Calculated properties

- Pt2IBr3 [P1], -1% biaxial strain in the (001) plane: DFT-r2SCAN computed E_gap 1.44 eV
- CaYRh2 [P4/mmm]: PET-OMat-S (machine-learned potential) bulk modulus B 79 GPa
- Mg2LaZn2 [I4/mmm], -2% biaxial strain in the (110) plane: SevenNet-l3i5 (machine-learned potential) atomic volume 22.5 Å³ per atom
- β-BeO, +1% uniaxial strain along [110]: DFT (LDA) atomic volume 7.0 Å³ per atom [experiment: unstrained BeO (P42/mnm): volume 6.97 Å³/atom (diffraction)]